- Au (space group Im-3m): LAK (remark: doubtful) density of states within about 0.2 eV of the Fermi energy 0.272 states/eV per atom
- La4 O9 Y2 (space group C2/m), -2.25% biaxial strain in the (001) plane, other dimensions held: PBE calculated bandgap energy 3.83 eV
- Al1 Co1 Ni1 (space group P3m1): LDA density of states within about 0.2 eV of the Fermi energy 1.153 states/eV per atom, Fermi-surface average of v_F 2.094 10⁵ m/s, spin polarization ratio near the Fermi energy -27.37 %, maximum site-projected spin moment 0.792 Bohr magnetons
- Ba1 Cu1 Sn1 Te4 (space group I-4): PBE cell volume per atom 33.7 Å^3/atom
- tetragonal WSi2 (space group I4/mmm), +2.4% uniaxial strain along [110]: LDA+SOC density of states within about 0.2 eV of the Fermi energy 0.087 states/eV per atom
- Ag1 I6 K2 Sb1 (space group Fm-3m): r2SCAN cell volume per atom 42.6 Å^3/atom
- Al1 Ga3 In2 Sb6 (space group P3m1): PET-OMAD-S+D3(BJ) (machine-learned potential) bulk modulus 51 GPa
- RbLaMn4As4 (space group C2/m): PBE minimum first-shell coordination distance d_min of La 3.234 Å, maximum first-shell La–neighbour separation r_max 4.051 Å
- Al1 F4 Tl1 (space group P4/mmm), +3% uniaxial strain along [001], other dimensions held: PBEsol strain energy per atom 2.251 meV/atom, stress along the uniaxial loading direction (positive for tension) 2.353 GPa
- willemite-II Si3N4, -1.5% biaxial strain in the (001) plane: PBEsol calculated direct band gap 4.145 eV [experiment: unstrained Si3N4 (γ, spinel, Fd-3m): band gap 5.05 eV]
- Ag1 Cu1 In5 Sn1 (space group P4mm), at 1 GPa: r2SCAN volume change -1.908 %
- ordered Ga0.625Al0.375Se (space group P3m1), -1% biaxial strain in the (0001) plane: PBEsol+D3(BJ) electron effective mass 0.53 m_0
- Al1 Cr4 Cu1 S8 (space group F-43m): PBE lowest Γ-point phonon frequency excluding acoustic modes (imaginary reported as negative) 120.1 cm-1
- half-Heusler LiAlGe: MACE-MPA-0 (machine-learned potential) longitudinal wave velocity of the polycrystalline aggregate 5.548 km/s, transverse elastic wave velocity in the polycrystal 3.164 km/s, Debye temperature (elastic) 399.9 K
- ordered GaTeCl0.5I0.5, 2D sheet, +3% biaxial strain in its plane: PBEsol (remark: doubtful) valence band maximum below the vacuum level 6.27 eV
- Ag1 Li1 O2 (space group C2/m), at 10 GPa: CHGNet 0.3.0 (machine-learned potential) cell volume per atom 9.9 Å^3/atom
- SbBP2 (space group P3m1): PET-MAD-S 1.6 (machine-learned potential) lowest Γ-point phonon frequency excluding acoustic modes (imaginary reported as negative) 140.4 cm-1
- WSeTe, sheet, -0.5% uniaxial strain along a shortest lattice vector: HSE06@PBE valence band maximum below the vacuum level 4.93 eV
- K1 O6 Sc1 Ti2 (space group Amm2), at 10 GPa: r2SCAN cell volume per atom 11.1 Å^3/atom
- ordered Ga0.75Al0.25Sb (space group Fmm2): LDA ρ 5.353 g/cc, average nearest-neighbor distance 2.626 Å
- Al2 Ga1 In3 N6 (space group Cm), -3% uniaxial strain along [100]: PBEsol unit-cell parameter a 16.73 Å, b-axis lattice constant 3.359 Å, c-axis length 5.486 Å, ρ 5.948 g/cc, average nearest-neighbor distance 1.952 Å, minimum first-shell coordination distance d_min of N 1.866 Å
- Bi1 La1 Sr1 (space group Imm2): PET-MAD-S 1.6 (machine-learned potential) lowest Γ-point phonon frequency excluding acoustic modes (imaginary reported as negative) 49.07 cm-1
- O2 Sn1 (space group P3_121): PBE (remark: without LO-TO splitting) top zone-centre optical mode 720 cm-1 [experiment: O2 Sn1 (rutile, P42/mnm): highest zone-centre phonon 779.5 cm⁻¹ (powder, 80 K, Raman spectroscopy)]
- N1 W1 (space group P6_3/mmc): LDA (VWN) calculated bandgap energy 0.00 eV